## WMoS2Se2 (P3m1)
SCAN results
theoretical lowest direct band-gap energy E_dir: 1.538 eV
experiment: WMoS2Se2 (alloy, P63/mmc): optical gap 1.74 eV (nanostructure, UV-Vis absorbance)

## La2ScAlO6 (R-3), -2% biaxial strain in the (0001) plane
DFT (PBE) results
theoretical lowest direct band-gap energy E_dir: 4.470 eV

## CaCN2 (calcium carbodiimide) (R-3m), -1% biaxial strain in the (0001) plane
r2SCAN meta-GGA results
theoretical lowest direct band-gap energy E_dir: 4.762 eV

## NaLaSn2O6 (I-42m)
r2SCAN meta-GGA results
theoretical lowest direct band-gap energy E_dir: 2.761 eV

## HfPtS2Se2, atomically thin sheet
GLLB-SC results
theoretical lowest direct band-gap energy E_dir: 1.533 eV

## PbSiPSb (R3m)
HSE06@PBE results
theoretical lowest direct band-gap energy E_dir: 1.711 eV

## YSc2GaN4 (P4/mmm), -1.5% biaxial strain in the (001) plane
DFT (PBE) results
theoretical lowest direct band-gap energy E_dir: 0.240 eV

## GeSiO4 (Cm), -3% biaxial strain in the (100) plane, other dimensions held
HSE06@PBE results
theoretical lowest direct band-gap energy E_dir: 6.381 eV

## ferroelectric orthorhombic zirconium(IV) oxide
DFT (PBEsol) results
theoretical lowest direct band-gap energy E_dir: 3.976 eV
experiment: ZrO2 (monoclinic, P21/c): smallest direct gap 5.3 eV (electron energy loss spectroscopy)

## HfSnO4 (P-421m)
PBE0 results
theoretical lowest direct band-gap energy E_dir: 4.803 eV

## Pb2SbVO6 (Amm2), +1.5% biaxial strain in the (100) plane
AM05 results
theoretical lowest direct band-gap energy E_dir: 1.707 eV

## KLaSn2O6 (P4/mmm), +1.5% biaxial strain in the (110) plane
HSE06@PBE results
theoretical lowest direct band-gap energy E_dir: 3.757 eV